{"compound": "AlGaPtSc", "system": "film with its surfaces parallel to the (110) planes, film thickness ~12 Å, plane indexed on the ordered lattice", "method": "HSE06 hybrid DFT", "calculated energy gap [eV]": 0.00}
{"compound": "half-Heusler PtYbSb", "system": "(110) surface, 11.5 Å thick film", "method": "HSE06 hybrid DFT", "calculated energy gap [eV]": 0.00}
{"compound": "AlAgMgBa", "space_group": "R3m, #160", "method": "mBEEF", "calculated energy gap [eV]": 0.00}
{"compound": "In₂Al₄PSb₅", "space_group": "Aem2, #39", "method": "HSE06 hybrid DFT", "calculated energy gap [eV]": 1.33}
{"compound": "Cu₃MnTe₄", "space_group": "P4̄3m, #215", "method": "HSE06 hybrid DFT", "calculated energy gap [eV]": 0.00}
{"compound": "Rh2CuAl3", "space_group": "P4/mmm", "method": "HISS", "calculated energy gap [eV]": 0.00}
{"compound": "ZrSnS₃", "space_group": "Pnma, #62", "method": "TASK", "calculated energy gap [eV]": 1.69, "experiment": "band gap 1.21 eV (powder, optical measurement)"}
{"compound": "Al₃Pt₂La₂Mg", "space_group": "Cm, #8", "method": "r2SCAN meta-GGA", "calculated energy gap [eV]": 0.00}
{"compound": "Pb₄Li₄YGdCa₂", "space_group": "C2/m, #12", "method": "HSE06 hybrid DFT", "calculated energy gap [eV]": 0.00}
{"compound": "Hf₂Cu₂GeSiBiSb", "space_group": "I2₁2₁2₁, #24", "method": "r2SCAN meta-GGA", "calculated energy gap [eV]": 0.00}
{"compound": "Sr2SbNO3", "space_group": "Cmcm", "method": "TASK", "calculated energy gap [eV]": 1.76}
{"compound": "Ag₃PSe₄", "space_group": "Pmn2₁, #31", "system": "(100) surface, 11.8 Å thick film", "method": "HSE06 hybrid DFT", "calculated energy gap [eV]": 2.12}
{"compound": "Sc3BiSe4TeS", "space_group": "Cm", "method": "B3LYP", "calculated energy gap [eV]": 2.33}
{"compound": "BSe", "space_group": "R-3m", "method": "HSE12", "calculated energy gap [eV]": 2.97}
{"compound": "HfPo", "space_group": "Fm3̄m, #225", "system": "(001) surface, 8.9 Å thick film", "method": "HSE06 hybrid DFT", "calculated energy gap [eV]": 0.00}
{"compound": "BiScSb₂S₆", "space_group": "Cm, #8", "method": "evGW@r2SCAN", "calculated energy gap [eV]": 1.56}